Compound, Space group, Case, Functional, Remark, Volume [Å³/atom], experimental value
t-ZrO2, -, +3% uniaxial strain along [110], rigid-ion Morse (force field), doubtful, 11, unstrained ZrO2 (P42/nmc): volume = 11.16 Å³/atom (diffraction)
bcc Pd, -, -, AM05, -, 15, Pd (Fm-3m): volume = 14.71 Å³/atom (diffraction)
SrRuO3, I4/mcm, +0.5% biaxial strain in the (110) plane, DFT (r2SCAN), -, 12, unstrained SrRuO3 (Pnma): volume = 12.08 Å³/atom (diffraction)
trigonal gallium scandium nitride GaSc2N3, No. 156, -, DFT (PBE), -, 14, -
trigonal gold copper antimonide Au3Cu5Sb8, No. 164, -, SevenNet-0 (machine-learned potential), -, 21, -
orthorhombic Al5NP4, No. 44, +1.6% uniaxial strain along [010], DFT (PBE), -, 18, -
monoclinic beryllium zinc oxide Be3ZnO4, No. 6, -, DFT (PBEsol), -, 8, -
PbZr3O4F6, Fm-3m, -1.5% biaxial strain in the (001) plane, DFT (PBEsol), -, 11, -